First-principles data

[HSE06+D3] orthorhombic HgIBr (mercury(II) bromide iodide) (space group Cmc2_1): computed Eg = 3.03 eV; vs observed: HgIBr (alloy, Cmc21): band gap = 2.7 eV (approximate absorption edge from UV-vis diffuse reflectance)
[r²SCAN] tetragonal LiCuS (space group P4/nmm): ρ_calc = 4.07 g/cm³, decomposition energy (negative if stable) = 34 meV per atom, E_coh = 3.64 eV atom⁻¹
[r²SCAN+rVV10] monoclinic Tl3InMo2O8 (space group C2): computed Eg = 2.58 eV
[r²SCAN] rhombohedral Mo2Al3B10 (space group R-3m): magnetic moment per atom = 0.00 μB/atom
[r²SCAN+rVV10 with independent particles and r²SCAN+rVV10's gap] rhombohedral Ag3SCl (space group R3): ion-clamped dielectric constant within the independent-particle approximation (IPA) = 6.67, difference in optical absorption threshold between polarizations = 0.62 eV
[r²SCAN+rVV10] rhombohedral Be2SiO4 (beryllium silicate) (space group R-3): lowest optical phonon frequency at Γ = 160 cm-1, highest zone-centre vibrational frequency including the LO shift = 1127 cm-1
[r²SCAN] hexagonal MoBeB (space group P-6m2): resistivity ρ at 300 K = 8.7 μΩ-cm
[the Bethe-Salpeter equation (on r²SCAN's bands)] triclinic SCl4 (sulfur tetrachloride) (space group P-1): S1 exciton binding energy (BSE) = 0.580 eV, energy of the lowest singlet exciton relative to the lowest triplet = 83.8 meV
[DD-r²SCANH with spin-orbit coupling] tetragonal BaPbMo2O8 (space group I-4): minimum direct energy gap less the fundamental gap with the dielectric-dependent hybrid DD-r²SCANH = 0.35 eV
[r²SCAN+rVV10] Zr2PbC MAX phase: ρ_calc = 9.02 g/cm³, decomposition energy (negative if stable) = -35 meV per atom, E_coh = 6.51 eV atom⁻¹, density of states at the Fermi energy = 0.41 per eV per atom; vs observed: density = 9.2 g/cm³ (M2AX (211 MAX phase), theoretical density from lattice parameters)
[r²SCAN+rVV10] orthorhombic Rb2PtSe2 (space group Immm): mean atomic volume = 28.7 Å³/atom
[r²SCAN, static, by perturbation theory] orthorhombic CaBe2BN3 (space group Amm2): static Kurtz–Perry effective NLO coefficient dKP = 9.38 pm/V, largest zero-frequency second-harmonic coefficient d for co-polarized fields = 14.43 pm/V
[HSE] monoclinic SiAsCl2 (space group C2/m): computed direct band gap = 3.04 eV
[r²SCAN+rVV10] hexagonal LiTaN2 (space group P-6m2): mean atomic volume = 11.0 Å³/atom
[r²SCAN+rVV10] orthorhombic KCaI3 (potassium calcium iodide) (space group Pnma): ρ_calc = 3.88 g/cm³, decomposition energy (negative if stable) = -6 meV per atom, E_coh = 3.29 eV atom⁻¹; vs observed: KCaI3 (Cmcm): density = 3.81 g/cm³
[r²SCAN] rhombohedral CaZr3P4 (space group R-3m): mean atomic volume = 19.8 Å³/atom